PBE run on Y2In2Sc4Al3GaN12 in C2 finished: hole eff. mass (directional harmonic avg.) = 0.475 m₀, alloy formation enthalpy from the C2 parent compounds YInSc2Al2N6 and YInSc2Ga2N6 = -0.923 meV atom⁻¹
PBEsol run on Cu3Ni3Se5S in P3m1 finished: N(E) within ~0.4 eV of EF = 0.546 states/eV per atom, alloy formation enthalpy from the P3m1 parent compounds CuNiS2 and CuNiSe2 = -0.447 meV atom⁻¹
r2SCAN+SOC run on InGaTe2 in R-3m, No. 166, (11-20) face, thickness t = 4.2 Å finished: conduction band minimum below the vacuum level = 4.70 eV
PBE run on TiRuO4 in Cmmm, No. 65, (010) face, thickness t = 6.7 Å finished: magnetization M = 0.30 μ_B/atom
PBEsol run on Ti5AlSiC3 in R3m, No. 160 finished: lattice constant a = 3.041 Å, cell parameter along the c axis = 46.82 Å
PBEsol run on CrB-type zirconium monosilicide finished: volume per atom = 17.2 Å³ per atom [experiment: volume = 17.49 Å³/atom (diffraction)]
GW (G0W0 from PBE) run on CaMgF4 in P4/mmm finished: calculated Eg = 9.97 eV
PBE run on MnVN2 in R-3m, (11-20) surface, 4.3 Å film finished: E_surf = 1.63 J/m^2